HSE06@PBE predicts that HfO2PbS (Pmm2) (at 4 GPa) has a calculated band gap of 1.91 eV.
PBE0@PBE predicts that WMoO6 (P4mm) has a calculated band gap of 2.41 eV.
RPBE predicts that ordered Cd0.5Hg0.5S0.5Te0.5 (P4/mmm) (at 3 GPa) has a calculated band gap of 0.00 eV.
HSE06@PBE predicts that ordered W0.5Mo0.5SSe (Pm) (+3% biaxial strain in the (001) plane) has a calculated band gap of 0.74 eV. Measurements on W0.5Mo0.5SSe (alloy, P63/mmc) find an optical gap of 1.74 eV (nanostructure, UV-Vis absorbance).